Simulation summary

compound & space group & case & functional & remark & result & experiment \\
\hline
Cs$_{4}$RuO$_{4}$ & - & slab cut parallel to the (010) plane, thickness: approx. 13 Å, indexing: ordered cell & GGA-PBEsol & - & E$_{vac}$ − E$_{CBM}$ 2.70 eV & - \\
Ti5In4Al & P4/mmm & - & r²SCAN+SOC & doubtful: it includes the strain energy of another functional's geometry & formation energy per atom -0.30 eV per atom & - \\
VMoC & P3m1 & - & SevenNet-l3i5 (machine-learned potential) & - & c$_{44}$ 72.77 GPa; Poisson's ratio ν$_{H}$ in the Hill approximation 0.341 & - \\
Pt$_{4}$Pd$_{5}$In$_{4}$ & P-1 & gallium incorporated on the indium sublattice (Ga$_{\mathrm{In}}$), sublattice concentration 1/8 & MACE-MPA-0 (machine-learned potential) & - & substitutional energy -0.20 eV & - \\
Hf$_{3}$V$_{2}$S$_{10}$ & C2/m & two-dimensional structure, 2 monolayers & r²SCAN+D3(BJ) & - & total magnetic moment per atom 0.13 Bohr magnetons per atom & - \\
Li$_{2}$YLuS$_{4}$ & I-4m2 & - & MS0 & - & hole effective mass m$_{h}$* harmonically averaged over directions 0.613 m0; ΔE$_{mix}$ vs. I41/amd LiLuS$_{2}$ and I41/amd LiYS$_{2}$ 2.904 meV atom⁻¹ & - \\
Au$_{3}$TaSe$_{3}$S & R3m & - & PET-OMat-S (machine-learned potential) & - & B$_{0}$ 28 GPa & - \\
In$_{4}$GaP$_{3}$Sb$_{2}$ & F222 & selenium incorporated on the antimony sublattice (Se$_{\mathrm{Sb}}$), sublattice concentration 1/6 & optB88-vdW & doubtful: it includes the strain energy of another functional's geometry & substitutional energy -0.62 eV & - \\
SrPt$_{4}$As$_{6}$ & C2/c & sulfur incorporated on the arsenic sublattice (S$_{\mathrm{As}}$) (site 1 of 3), sublattice concentration 1/24 & optB88-vdW & doubtful: it includes the strain energy of another functional's geometry & substitutional energy 0.08 eV & - \\
BaMgAuZn(11-20) surface & R3m & 4.7 Å thick layer & HSE & doubtful: it includes the strain energy of another functional's geometry & E$_{surf}$ 0.62 J/m^2 & - \\
Sb$_{6}$Se$_{2}$Te$_{7}$ & Cm & neutral tellurium-on-selenium antisite defect (Te$_{\mathrm{Se}}$) (6-fold site), 45-atom supercell, referenced to the pure elements & r²SCAN+D3(BJ) & - & formation energy E$_{f}$ 0.34 eV & - \\
In3AlAs2Sb2 & R3m & Sn substituting for In (next to 1 As and 3 Sb), 1 in 12 & SCAN & doubtful: it includes the strain energy of another functional's geometry & substitutional energy 0.80 eV & - \\
SrZn4Si3 & P4/mmm & neutral Zn interstitial, 32-atom cell & HSE & - & density of states within about 0.4 eV of the Fermi energy 0.167 states/eV per atom & - \\
Sc$_{4}$Pt$_{3}$Ga(11-20) surface & R-3m & 6.9 Å thick layer & r²SCAN & - & calculated energy gap 0.00 eV & - \\
YZr5N6 & C2/m & (010) surface, 4.9 Å film & MS-PBEl & - & calculated energy gap 0.00 eV & - \\
Ti$_{3}$WCo$_{2}$ & P4/mmm & - & GGA-PBEsol & - & B$_{0}$ 195 GPa & - \\
Zn8SSeTe6 & Pmm2, no. 25 & - & MN12-SX & - & calculated widest band gap in the vicinity of the Fermi level 1.872 eV; calculated gap between the highest occupied and lowest unoccupied levels 1.872 eV & - \\
Ag & Fm-3m & - & GGA-PBEsol & - & volume per atom 16.7 A^3/atom & volume 17.05 Å³/atom (293 K, diffraction) \\
InGa5P3As3 & Pmm2 & Si substituting for As (site 1 of 2), 1 in 6 & GGA-PBEsol & - & substitutional energy 1.35 eV & - \\
Zn$_{3}$SSe$_{2}$ & Cm & antimony incorporated on the selenium sublattice (Sb$_{\mathrm{Se}}$) (site 1 of 4), sublattice concentration 1/12 & HSE & - & substitutional energy 3.17 eV & - \\
GdRu3B2 & P6/mmm & neutral B vacancy, 36-atom cell & HSE & - & density of states within about 0.4 eV of the Fermi energy 0.432 states/eV per atom; spin polarisation of the electronic states near the Fermi level 31.90 %; total spin magnetic moment of the cell 36.37 Bohr magnetons; maximum atom-resolved spin moment 7.238 Bohr magnetons & - \\
ZrVMoGe$_{2}$ & Pmc2$_{1}$ & - & r²SCAN & - & density of states within about 0.4 eV of the Fermi energy 0.685 states/eV per atom; polycrystalline shear modulus in the Voigt-Reuss-Hill approximation 91.30 GPa; aggregate Young's modulus Y (VRH) 232.4 GPa; ΔE$_{mix}$ vs. P4/mbm V$_{2}$MoGe$_{2}$ and P4/mbm Zr$_{2}$MoGe$_{2}$ 67.90 meV atom⁻¹; Poisson's ratio ν$_{H}$ in the Hill approximation 0.273; polycrystalline longitudinal elastic wave velocity v$_{l}$ 6.100 km s⁻¹ & - \\
C40 tantalum disilicide & - & gold incorporated on the tantalum sublattice (Au$_{\mathrm{Ta}}$), dopant: Au, 16.7% & GGA-PBEsol & - & density of states within about 0.4 eV of the Fermi energy 0.303 states/eV per atom & - \\
Ba2CdTeO6 & Fm-3m & (110) surface, 5.9 Å film & HSE & - & calculated energy gap 2.45 eV & bulk Ba2CdTeO6 (I4/m): band gap 3.3 eV (powder, diffuse reflectance) \\